Simulation summary

r²SCAN run on Ga₆P₂As₃Sb (Cm) finished: mean atomic volume = 22.8 Å³/atom
GGA-PBE run on Fe2ZrSi2 (I4/mmm) finished: mean atomic volume = 13.8 Å³/atom
MS2 run on face-centered cubic Ti finished: mean atomic volume = 17.2 Å³/atom; vs observed: Ti (P63/mmc): volume = 17.66 Å³/atom (diffraction)
MACE-MPA-0+D3(BJ) (machine-learned potential) run on Sc₃Ga₂N₅ (C2/m), -2.25% (001) biaxial strain finished: mean atomic volume = 10.2 Å³/atom